Computed values

crystal  symmetry  system  method  result  measured
BiCu2InO4  P2/m  -  GGA-PBE  Voigt–Reuss–Hill shear modulus 27.68 GPa; Young's modulus (Voigt–Reuss–Hill average) 76.38 GPa; Poisson's ratio (Voigt–Reuss–Hill average) 0.380; longitudinal wave speed cL in a polycrystal 4.616 km/s; polycrystalline transverse sound velocity 2.032 km/s  -
Pb4ZnS4Se  Cm  -  PET-OMat-S (machine-learned potential)  Voigt–Reuss–Hill shear modulus 14.74 GPa; Young's modulus (Voigt–Reuss–Hill average) 37.22 GPa; Poisson's ratio (Voigt–Reuss–Hill average) 0.263; longitudinal wave speed cL in a polycrystal 2.637 km/s; polycrystalline transverse sound velocity 1.496 km/s; Debye characteristic temperature from elastic data 163.6 K  -
MnFe4Pt2Pd3  Pm  -  PET-OMat-S (machine-learned potential)  Voigt–Reuss–Hill shear modulus 72.02 GPa; Young's modulus (Voigt–Reuss–Hill average) 187.6 GPa; Poisson's ratio (Voigt–Reuss–Hill average) 0.302; longitudinal wave speed cL in a polycrystal 4.674 km/s; polycrystalline transverse sound velocity 2.488 km/s; Debye characteristic temperature from elastic data 342.6 K  -
ZrMoN2  P-6m2  -  PET-OMat-S (machine-learned potential)  Voigt–Reuss–Hill shear modulus 82.98 GPa; Young's modulus (Voigt–Reuss–Hill average) 222.3 GPa; elastic stiffness coefficient c11 352.3 GPa; elastic stiffness coefficient c12 241.9 GPa; elastic stiffness coefficient c13 111.7 GPa; elastic stiffness coefficient c33 442.4 GPa  -
zincblende AlP  F-43m  -  GGA-PBE  Voigt–Reuss–Hill shear modulus 47.13 GPa; Young's modulus (Voigt–Reuss–Hill average) 118.8 GPa; elastic stiffness coefficient c11 125.7 GPa; elastic stiffness coefficient c12 61.30 GPa; elastic stiffness coefficient c44 60.84 GPa  -
MoWCrN3  P3m1  -  MACE-MPA-0 (machine-learned potential)  Voigt–Reuss–Hill shear modulus 167.3 GPa; Young's modulus (Voigt–Reuss–Hill average) 437.8 GPa; elastic stiffness coefficient c11 599.1 GPa; elastic stiffness coefficient c12 292.8 GPa; elastic stiffness coefficient c13 227.5 GPa; elastic stiffness coefficient c33 741.9 GPa  -
B2 SiRu  -  -  GGA-PBE  Voigt–Reuss–Hill shear modulus 108.5 GPa; Young's modulus (Voigt–Reuss–Hill average) 285.4 GPa; elastic stiffness coefficient c11 506.1 GPa; elastic stiffness coefficient c12 134.4 GPa; elastic stiffness coefficient c44 74.44 GPa; Poisson's ratio (Voigt–Reuss–Hill average) 0.316  -
InGaAlAs3  Imm2  -  PET-OMAD-S (machine-learned potential)  Voigt–Reuss–Hill shear modulus 30.30 GPa; Young's modulus (Voigt–Reuss–Hill average) 78.02 GPa; Poisson's ratio (Voigt–Reuss–Hill average) 0.287; Vickers hardness HV from an empirical formula 4.576 GPa; longitudinal wave speed cL in a polycrystal 4.542 km/s; polycrystalline transverse sound velocity 2.481 km/s  -
SrZrO3  P4/mbm  -  MACE-MPA-0 (machine-learned potential)  Voigt–Reuss–Hill shear modulus 87.06 GPa; Young's modulus (Voigt–Reuss–Hill average) 217.7 GPa; structural energy difference relative to the Pnma form 19.96 meV per atom; Poisson's ratio (Voigt–Reuss–Hill average) 0.250; longitudinal wave speed cL in a polycrystal 7.074 km/s; polycrystalline transverse sound velocity 4.085 km/s  SrZrO3 (Pnma): Poisson's ratio 0.25; SrZrO3 (perovskite, Pnma): Young's modulus 170 GPa
Co3PtSi4  R3  -  GFN1-xTB (tight binding)  Voigt–Reuss–Hill shear modulus 49.87 GPa; Young's modulus (Voigt–Reuss–Hill average) 134.3 GPa; elastic stiffness coefficient c11 221.9 GPa; elastic stiffness coefficient c12 124.0 GPa; elastic stiffness coefficient c13 110.5 GPa; elastic stiffness coefficient c33 186.6 GPa  -
Bi2Sb2S3Se3  R3m  -  PET-OMat-S+D3(BJ) (machine-learned potential)  Voigt–Reuss–Hill shear modulus 16.88 GPa; Young's modulus (Voigt–Reuss–Hill average) 43.38 GPa; elastic stiffness coefficient c11 71.45 GPa; elastic stiffness coefficient c12 25.87 GPa; elastic stiffness coefficient c13 21.69 GPa; elastic stiffness coefficient c33 37.78 GPa  -
ordered Cd0.75Zn0.25Se  P-43m  -  GGA-PBEsol  Voigt–Reuss–Hill shear modulus 17.84 GPa; Young's modulus (Voigt–Reuss–Hill average) 48.31 GPa; elastic stiffness coefficient c11 69.31 GPa; elastic stiffness coefficient c12 48.24 GPa; elastic stiffness coefficient c44 25.38 GPa  -
Fe2RhPd3Ni2  Pmmm  -  MACE-MPA-0 (machine-learned potential)  Voigt–Reuss–Hill shear modulus 82.18 GPa; Young's modulus (Voigt–Reuss–Hill average) 213.8 GPa  -
PdNi3Ge2Si2  Pm  -  MACE-MPA-0 (machine-learned potential)  Voigt–Reuss–Hill shear modulus 59.85 GPa; Young's modulus (Voigt–Reuss–Hill average) 157.0 GPa  -
beta-GaN  -  -  GGA-PBE  Voigt–Reuss–Hill shear modulus 103.3 GPa; Young's modulus (Voigt–Reuss–Hill average) 257.8 GPa; elastic stiffness coefficient c11 252.6 GPa; elastic stiffness coefficient c12 129.8 GPa; elastic stiffness coefficient c44 146.3 GPa  C11 285 GPa (4.7 K, picosecond acoustics); GaN (F-43m): Young's modulus 293 GPa (film, Berkovich nanoindentation), C12 149 GPa (film, 515 nm, 295 K, surface Brillouin scattering), C44 157.7 GPa (film, 515 nm, 295 K, surface Brillouin scattering); GaN (P63mc): shear modulus 120 GPa (isotropic average)
SrTiO3  Pm-3m  lattice fixed to that of SrHfO3  GGA-PBE  Voigt–Reuss–Hill shear modulus 65.98 GPa; Young's modulus (Voigt–Reuss–Hill average) 154.3 GPa; elastic stiffness coefficient c11 138.9 GPa; elastic stiffness coefficient c12 47.16 GPa; elastic stiffness coefficient c44 84.15 GPa  unstrained SrTiO3 (Pm-3m): Young's modulus 285 GPa; unstrained SrTiO3 (cubic perovskite, Pm-3m): shear modulus 117 GPa, C44 124 GPa (298 K); unstrained SrTiO3 (cubic, Pm-3m): C11 318.1 GPa (single crystal), C12 103 GPa (single crystal, 298 K, adiabatic)